At the r2SCAN level, the (100) surface of Zn2IrMg (space group I-4m2) (7.5 Å thick film) shows a mean nearest-neighbor separation of 2.589 Å, a distance between the top and bottom atomic planes of the slab of 6.150 Å and a shortest nearest-neighbor distance of 2.531 Å.
At the MS1 level, the (10-10) surface of Ga3RhIr2Mg3 (space group P-62m) (12.6 Å thick film) shows a D(E) averaged from about 0.2 eV below to about 0.2 eV above E_F of 0.381 states/eV per atom.
At the HSE06 level, RuCaBa2O6 (space group Fm-3m) (remark: not the ground state) shows a D(E) averaged from about 0.4 eV below to about 0.4 eV above E_F of 0.304 states/eV per atom, a spin polarization ratio near the Fermi energy of 99.74 % and a maximum atom-resolved spin moment of 1.286 Bohr magnetons.
According to PBEsol+DMFT, W3Cr2N5 (space group P-6m2) has a largest screened d-shell local moment in the paramagnetic phase of 0.755 Bohr magnetons and a highest instantaneous on-site magnetic moment of the d electrons of 2.111 Bohr magnetons.
At the HSE06+D3(BJ) level, BiSBr (bismuth sulfide bromide) (space group P2_1/m) shows a calculated width of the largest electronic gap close to E_F of 2.076 eV and a calculated E_gap (HOMO-LUMO) of 2.076 eV. In the lab, BiSBr (Pnma) shows a band gap of 1.95 eV (experimental value quoted from Springer Materials).
According to LDA, ZnIrSrO5 (space group C2/c) has a D(E) averaged from about 0.4 eV below to about 0.4 eV above E_F of 0.670 states/eV per atom, a spin polarization ratio near the Fermi energy of -2.77 % and a maximum atom-resolved spin moment of 0.518 Bohr magnetons.
According to PBEsol, substitutional selenium on the sulfur site (Se_S) in Np4SO3 (space group Pm-3m) (1-in-4 replacement) (remark: doubtful) has a D(E) averaged from about 0.4 eV below to about 0.4 eV above E_F of 2.118 states/eV per atom and a spin polarization ratio near the Fermi energy of 74.36 %.
According to MS-PBEl, Pb3Sn2Se5S (space group C2/m) has a D(E) averaged from about 0.4 eV below to about 0.4 eV above E_F of 0.258 states/eV per atom.
According to HSE06, Ba3SiO5 (tribarium silicate) (space group I4/mcm) has a calculated width of the largest electronic gap close to E_F of 5.044 eV and a calculated E_gap (HOMO-LUMO) of 5.044 eV.
According to PBEsol, substitutional sulfur on the boron site (S_B) in NiB (nickel monoboride) (space group Cmcm) (1-in-12 replacement) has a D(E) averaged from about 0.4 eV below to about 0.4 eV above E_F of 0.403 states/eV per atom.
According to vdW-DF2, CoIrGe2 (space group P4/mmm) has a D(E) averaged from about 0.2 eV below to about 0.2 eV above E_F of 0.742 states/eV per atom, an avg. Fermi velocity v_F of 4.154 10⁵ m/s, a spin polarization ratio near the Fermi energy of -11.02 % and a maximum atom-resolved spin moment of 0.376 Bohr magnetons.
According to HISS, a sheet of Bi2Sb4Se4Te5 (space group Cm) (1 layer) (remark: doubtful) has a VBM depth below vacuum of 5.44 eV.
At the PBEsol level, substitutional indium on the palladium site (In_Pd) (site 1 of 2) in D022 Pd3Ta (space group I4/mmm) (1-in-27 replacement) shows a substitution energy E_sub of 0.74 eV.
At the mBEEF level, a neutral copper-on-zinc antisite (Cu_Zn) in AlZnCuNi (space group P4mm) (32-atom host supercell) shows a D(E) averaged from about 0.4 eV below to about 0.4 eV above E_F of 0.343 states/eV per atom.
At the HSE06 level, Sc3CoIn3Ge2 (space group P-62m) shows a D(E) averaged from about 0.2 eV below to about 0.2 eV above E_F of 0.241 states/eV per atom.
According to MACE-MPA-0 (machine-learned potential), Ir4FeCr4 (space group Imm2) has a Θ_D (elastic) of 420.4 K.
According to r2SCAN, W4SrO12 (space group Im-3m) has a lattice parameter a of 7.680 Å.
At the r2SCAN level, AlGaMgSeS2Te (space group P1) shows a formation energy from the elements of -1.03 eV/atom.
According to r2SCAN+rVV10, neutral interstitial copper (Cu_i) in P (phosphorus) (space group Amm2) (supercell size: 24 atoms, reference: pure elements) (remark: doubtful: it includes the strain energy of another functional's geometry) has a formation energy E_f of 0.23 eV.
According to r2SCAN, P substituting for O in SrRu2O6 (space group P-31m) (1 in 18) has a lattice parameter a of 5.314 Å, a unit cell dimension c of 5.126 Å, a ⟨d_NN⟩ (dopant site, 2-fold coordination) of 1.928 Å and an atomic volume change ΔΩ/Ω_0 of 1.367 %.
At the r2SCAN level, Mo substituting for Ti (16-fold site) in Ti4Cu2O (space group Fd-3m) (1 in 16) shows a D(E) averaged from about 0.4 eV below to about 0.4 eV above E_F of 0.633 states/eV per atom, a spin polarization ratio near the Fermi energy of -16.46 %, a net spin magnetisation per cell of 6.09 Bohr magnetons and a maximum atom-resolved spin moment of 0.458 Bohr magnetons.
According to r2SCAN, W substituting for Zr in YZrCo2 (space group P4/mmm) (1 in 8) has a substitution energy E_sub of 1.40 eV.
According to rVV10, a two-dimensional (2D) nanosheet of Sn2TaS6 (space group C2/m) (1 layer thick) has a D(E) averaged from about 0.2 eV below to about 0.2 eV above E_F of 0.209 states/eV per atom.
At the r2SCAN level, Hg4PdZr3 (space group I4/mmm) shows a K_0 of 111 GPa.